Formula  Symmetry  Case  Functional  Remark  Calculated band gap [eV]  observed
Sr2ZrTiO6  Amm2  input geometry with Cm symmetry  hybrid DFT (HSE06)  -  4.44  -
K2MnPI  Ima2  (100)-plane biaxial strain: +1%  DFT-PBE  not the ground state  0.31  -
AuTeI  P21/c  (010)-plane biaxial strain: -1.5%  DFT (LDA)  -  0.62  unstrained AuTeI (P21/c): optical gap 0.9 eV (approximate value, spectral reflectance)
KYHf2O6  Amm2  -  DFT (r2SCAN)  -  4.55  -
cubic PbZrO3  Pm-3m  -  hybrid DFT (HSE06)  -  3.46  -
YNbO4  P2/c  (010)-plane biaxial strain: +1%  HSE06@PBE  -  5.39  unstrained YNbO4 (monoclinic fergusonite, C2/c): band gap 4.55 eV (powder, UV-vis diffuse reflectance)
TaNb2C3  Immm  same cell size and shape as TaNb2N3  DFT (r2SCAN)  -  0.00  -
PbSiC2  P3m1  -  GLLB-SC  -  0.44  -
Cu2CdWO4  I4mm  -  DFT (r2SCAN)  -  0.62  -
MoTe2  -  two-dimensional crystal  WC  -  1.10  -
rock-salt NaCl  Fm-3m  P = 2 GPa  HSE06@PBE  -  6.79  NaCl (rock salt, Fm-3m) at ambient pressure: band gap 8.75 eV (mostly low-temperature values)
Al4SbN3  Cm  -  DFT (r2SCAN)  -  0.00  -
AlB2-type NbB2  P6/mmm  at 2.5 GPa  DFT-PBE  -  0.00  NbB2 (P6/mmm) at ambient pressure: band gap 0 eV (a metal, no gap)
AlB5N4P2  Cm  -  DFT (r2SCAN)  -  0.75  -
Ni4SiGe3  Pm  +2.4% [001]/[100] shear strain  DFT-PBE  -  0.00  -
Cd4TeSeS2  Cm  -  MS2  -  0.78  -